Simulation summary

Calculations on the (110) surface of Sr2SnO4 in Cmce (10.4 Å film) with HISS yield a calculated smallest direct gap of 4.662 eV. As measured, bulk Sr2SnO4 (Cmce) has an optical gap of 4.6 eV (roughly, at an unstated temperature, by optical absorption).

Calculations on the (1 1 0) tetragonal Nb₅Pd₄Au surface in P4/mmm (7.9 Å thick film) with BEEF-vdW yield a vacuum work function of 4.41 eV.